{"formula": "LiAuSe2", "sg": "C2/m", "xc": "r2SCAN+rVV10", "formation energy from the elements [eV/atom]": -0.5}
{"formula": "ZrMnSi2", "sg": "Immm", "xc": "DFT-r2SCAN", "G [GPa]": 111, "Young's modulus [GPa]": 261}
{"formula": "SrSeO3", "sg": "P2_1/m", "case": "(001) surface", "xc": "DFT-r2SCAN", "ionization potential [eV]": 5.9}
{"formula": "pyrochlore Sc2Si2O7", "sg": "Fd-3m", "case": "start: HSE06", "xc": "G0W0 from HSE06", "lowest direct HSE06+G0W0 bandgap [eV]": 7.33, "minimum direct gap minus fundamental gap (G0W0 on HSE06) [eV]": 0.11}
{"formula": "VCo2Pt", "sg": "R-3m", "case": "double counting: fixed, kelvin: 600", "xc": "PBEsol+DMFT at 600 K with a fixed double counting", "percentage of magnetic-ion-derived states at the poorer edge of the DMFT gap E_g, reported as 0 if E_g is zero or set by a wide band [%]": 0.00}
{"formula": "Sr3Ga2O6", "sg": "I4/mmm", "xc": "DFT-HSE06", "HSE06 bulk modulus [GPa]": 124, "HSE06 shear modulus G [GPa]": 59, "HSE06 Young's modulus [GPa]": 153}
{"formula": "Fe5Ge2", "sg": "R-3m", "case": "(11-20) surface", "xc": "r2SCAN+rVV10", "surface energy γ [J/m²]": 2.1}
{"formula": "calcite-type FeBO3", "sg": "R-3c", "xc": "DFT-r2SCAN", "G [GPa]": 102, "Young's modulus [GPa]": 260, "observed": "shear modulus = 115.1 GPa (trigonal, 298 K, Hill average from measured single-crystal stiffnesses, Brillouin scattering)"}
{"formula": "LiClO4·3H2O", "sg": "P6_3mc", "xc": "r2SCAN+rVV10", "magnetic moment [μB/atom]": 0.0}
{"formula": "BaSiO3", "sg": "P212121", "xc": "DFT-r2SCAN", "magnetic moment [μB/atom]": 0.0}
{"formula": "Cs2HfS3", "sg": "Cmcm", "xc": "derived from r2SCAN and from the RPA on formation and cohesion (on r2SCAN's orbitals)", "−ΔH_f/V from the RPA [kJ/cm³]": 8.30}
{"formula": "CaCrP2O7", "sg": "P-1", "xc": "DFT-HSE06", "remark": "the magnetic order is undecided", "magnetic moment [μB/atom]": 0.0}
{"formula": "Bi3ScO6", "sg": "R-3", "xc": "DFT-r2SCAN", "remark": "the crystal is unstable", "energy required to liberate one O2 molecule [eV per molecule]": 4.02}
{"formula": "YMoFe11", "sg": "Imm2", "case": "(112) surface", "xc": "DFT-r2SCAN", "surface energy γ [J/m²]": 2.3}
{"formula": "RbN2", "sg": "Immm", "xc": "DFT-r2SCAN", "volumetric mass density [g/cm^3]": 2.89, "E_compound − E_competing phases [meV/atom]": -33, "energy of cohesion [eV/atom]": 3.64, "Fermi-level density of states [per eV per atom]": 0.41}
{"formula": "Ag3SbSe2S2", "sg": "C2", "case": "(100) surface", "xc": "r2SCAN+rVV10", "ionization potential [eV]": 5.8}
{"formula": "K2V3O8", "sg": "P4bm", "xc": "r2SCAN+U", "remark": "the magnetic order is undecided", "magnetic moment [μB/atom]": 0.1}
{"formula": "TlAuS2", "sg": "P4/mbm", "xc": "DFT-r2SCAN", "G [GPa]": 12, "Young's modulus [GPa]": 33}
{"formula": "Rb2LiVS4", "sg": "Fddd", "xc": "derived from r2SCAN and from the RPA on formation and cohesion (on r2SCAN's orbitals)", "formation energy difference (RPA − DFT) [eV/atom]": 0.066}
{"formula": "Sc6SbSe4", "sg": "Cmcm", "case": "(130) surface", "xc": "DFT-r2SCAN", "surface energy γ [J/m²]": 0.6}
{"formula": "gray As", "xc": "rev-vdW-DF2", "volume per atom [Å3/atom]": 22, "observed": "volume = 21.53 Å³/atom (diffraction)"}
{"formula": "ScIn", "sg": "P4/mmm", "xc": "DFT-r2SCAN", "energetic preference for ferromagnetism over the lowest-lying alternative ordering [meV per magnetic atom]": -50}
{"formula": "Ru3PdGa4", "sg": "P4/mmm", "xc": "DFT-r2SCAN", "volume per atom [Å3/atom]": 14}
{"formula": "CoNb2(P2O7)3", "sg": "P2_1/c", "xc": "r2SCAN+U", "formation energy from the elements [eV/atom]": -2.5}
{"formula": "WC-type HfS", "xc": "DFT-r2SCAN", "volume per atom [Å3/atom]": 17}
{"formula": "Na3Mg2Ga9", "sg": "Immm", "xc": "DFT-r2SCAN", "formation energy from the elements [eV/atom]": -0.2}
{"formula": "Zn2TeO5", "sg": "Cmcm", "xc": "DFT-r2SCAN", "volume per atom [Å3/atom]": 12}
{"formula": "SrCa2N2", "sg": "P-3m1", "xc": "r2SCAN+rVV10", "bulk modulus B_0 [GPa]": 72}
{"formula": "Mn3C2", "sg": "R-3c", "xc": "DFT-r2SCAN", "G [GPa]": 109, "Young's modulus [GPa]": 283}
{"formula": "Ti6VO12", "sg": "P1", "xc": "r2SCAN+U", "volume per atom [Å3/atom]": 10}
{"formula": "Ti3ZnC2 MAX phase", "xc": "DFT-r2SCAN", "formation energy from the elements [eV/atom]": -0.8}
{"formula": "Ag2ZrTeO6", "sg": "R-3", "xc": "DFT-r2SCAN", "G [GPa]": 74, "Young's modulus [GPa]": 195}